First-principles data

rev-vdW-DF2 gives C (R-3m) (-2% biaxial strain in the (0001) plane) an energy relative to the unstrained cell of 29.82 meV/atom and a mean in-plane stress, positive in tension of -26.84 GPa. PET-OMAD-S (machine-learned potential) gives TaV2B6 (R-3m) a formation energy of -0.75 eV/atom. r2SCAN predicts that Ta3Ru2Ga (P4/mmm) has a bulk modulus of 205 GPa. PBE gives CaCuO2 (P4/mmm) (-1% biaxial strain in the (100) plane) a volume of 12.0 Å³/atom. PBEsol predicts that 3C-SiC (F-43m) (+1% uniaxial strain along [110]) has a calculated band gap of 1.15 eV. In experiments on unstrained SiC (3C, F-43m), the band gap is 2.3 eV (indirect). PET-OMat-S (machine-learned potential) gives GaAl2P2N (Cm) a volume of 16.9 Å³/atom. SCAN gives InP (P = 4 GPa) a volume of 24.2 Å³/atom. Experiment gives InP (F-43m) at ambient pressure a volume of 25.27 Å³/atom (diffraction). PBEsol gives D022 TaAl3 a volume of 15.6 Å³/atom. Measurements on TaAl3 (I4/mmm) find a volume of 15.75 Å³/atom (293 K, diffraction). PBEsol predicts that Al4SbAs3 (P-43m) has a density of 3.860 g/cm³, a mean distance to the nearest neighbour of 2.499 Å, a lattice constant a of 5.804 Å, a mean distance from As to its 4 nearest neighbours of 2.484 Å and a mean distance from Sb to its 4 nearest neighbours of 2.607 Å. PBEsol gives Hf2N2S (P-3m1) a lattice constant a of 3.553 Å, a lattice constant c of 6.344 Å, a density of 9.983 g/cm³, a mean distance to the nearest neighbour of 2.235 Å, a shortest distance from S to its first shell of neighbours of 2.780 Å and a longest distance from S to its first shell of neighbours of 3.094 Å. LDA gives NiB (Cmcm) (P = 12 GPa) a density of states within about 0.2 eV of the Fermi level of 0.260 states/eV per atom and a mean Fermi velocity of 5.086 10⁵ m/s. PBE gives TiNbMoAl5 (P4/mmm) (remark: doubtful: it includes the strain energy of another functional's geometry) a formation energy of -0.27 eV/atom. PBEsol predicts that defect chalcopyrite HgGa2Te4 has an electron effective mass of 0.08 m_e. MACE-MPA-0 (machine-learned potential) predicts that Sr2PdO3 (Immm) has a formation energy of -2.18 eV/atom. HSE06@PBE predicts that InAlN2 (Pmc21) (in the unit cell of GaAlN2) has a calculated smallest direct gap of 3.384 eV. Measurements on Al0.5In0.5N (alloy, wurtzite, P63mc) find an optical gap of 2.56 eV (film, sputtered on sapphire, degenerate n-type 10^20-10^21 cm-3, Burstein-Moss shifted). LDA predicts that hexagonal close-packed Y (P = 1 GPa) has a density of states within about 0.2 eV of the Fermi level of 1.873 states/eV per atom and a mean Fermi velocity of 2.634 10⁵ m/s.